We ran DFT-LDA on gadolinium hexaboride (Pm-3m) and found that its magnetic moment per atom is 1.02 Bohr magnetons per atom.

We ran HSE06@PBE on Be2HgS6Zn3 (P3m1) and found that its computed VBM–CBM gap is 1.92 eV.

We ran GGA-PBE on BiSSeTl (P4/mmm) and found that its unit-cell parameter a is 4.313 Å, its c-axis length is 5.929 Å, its mass density is 7.895 g/cc and its average nearest-neighbour interatomic distance is 2.965 Å.

We ran HSE06@PBE on marcasite-type RuP2 (Pnnm) (+1% uniaxial strain along [100]) and found that its computed direct band gap is 1.683 eV.

When Al2C2Ca3Hf3 (P-4m2) is calculated with RPBE, the DOS near EF (about ±0.2 eV) is 0.337 states/eV per atom.

We ran DFT-LDA on AlInO3 (R32) and found that its average electron effective mass is 0.27 m_e.

When PtCuAl2 (Cm) is calculated with SevenNet-0 (machine-learned potential), the VRH shear modulus G is 27.71 GPa, the isotropic Young's modulus in the Voigt–Reuss–Hill (VRH) scheme is 77.87 GPa, the VRH Poisson's ratio is 0.405, the polycrystalline P-wave velocity is 4.374 km/s, the aggregate shear-wave velocity VS is 1.749 km/s and the θD from elastic constants is 242.9 K.

When β-silicon(IV) bromide (+0.5% (100) biaxial strain) is calculated with HSE06@PBE, the computed VBM–CBM gap is 5.34 eV.

When F2GeO4V2 (Pnma) (-1% (100) biaxial strain) is calculated with r²SCAN, the unit-cell parameter a is 9.469 Å, the cell length b is 8.775 Å, the c-axis length is 4.875 Å, the mass density is 4.535 g/cc, the average nearest-neighbour interatomic distance is 1.842 Å and the shortest V–neighbor distance in the first coordination shell is 1.947 Å. As measured, F2GeO4V2 (Pnma) has a = 9.336, b = 8.898, c = 4.912 Å (diffraction, on the paper's own axes).

We ran r²SCAN on AlB2InP4 (Amm2) and found that its hole effective mass (harmonic mean over directions) is 0.293 m_e.

We ran PET-MAD-S 1.6 (machine-learned potential) on Al3Cd2Ga3 (P-4m2) and found that its bulk modulus is 67 GPa.

We ran GGA-PBE on EuGa4 (I4/mmm) and found that its atomic volume is 20.8 A^3/atom. Measurements on EuGa4 (I4/mmm) find a volume of 20.94 Å³/atom (diffraction).

We ran AM05 on palladium and found that its atomic volume is 14.4 A^3/atom. When Pd (Fm-3m) is measured, the volume is 14.75 Å³/atom (diffraction).

When AlB2N2P (Amm2) is calculated with r2SCAN+rVV10, the formation energy from the elements is -0.54 eV/atom.

We ran B3LYP on Cd3HgS2Se2 (Pmm2) (+1.5% (100) biaxial strain) and found that its computed VBM–CBM gap is 1.40 eV.

When a sheet of Br8Cd3Zn (constrained to the Cd3ZnCl8 lattice) is calculated with RPBE, the valence band maximum below the vacuum level is 6.57 eV.

When HfS2Se2Zr (Cm) (ε_[001] = +1.5%, uniaxial) is calculated with HSE, the computed direct band gap is 1.177 eV.

We ran r²SCAN on a sheet of Sn3S2Se4 (+1.6% biaxial strain in its plane) (remark: doubtful) and found that its electron affinity (EA) is 5.22 eV.

When HfO8V3 (P-4m2) is calculated with GGA-PBE (remark: without LO-TO splitting), the maximum zone-center phonon frequency (no LO-TO splitting) is 726 1/cm.

We ran GFN1-xTB (tight binding) on Ru11W (R32) (remark: without LO-TO splitting) and found that its maximum zone-center phonon frequency (no LO-TO splitting) is 207 1/cm.

We ran PBE+U on Cu4MnO8V3 (R-3m) and found that its formation energy from the elements is -1.52 eV/atom.

When AuCrO2 (R-3m) (at 10 GPa) is calculated with PBEsol+U, the maximum site-projected spin moment is 2.454 μB.

When sodium indium double tungstate (P2/c) (P2/c ordering, 0% unlike pairs) is calculated with PBEsol0, the computed VBM–CBM gap is 5.51 eV.

When Ga2ScB3N6 (R3) (at 3 GPa) is calculated with rev-vdW-DF2, the unit-cell parameter a is 4.951 Å, the c-axis length is 17.72 Å, the mass density is 3.984 g/cc, the average nearest-neighbour interatomic distance is 1.579 Å and the average Sc-site bond length (3 nearest neighbors) is 2.114 Å.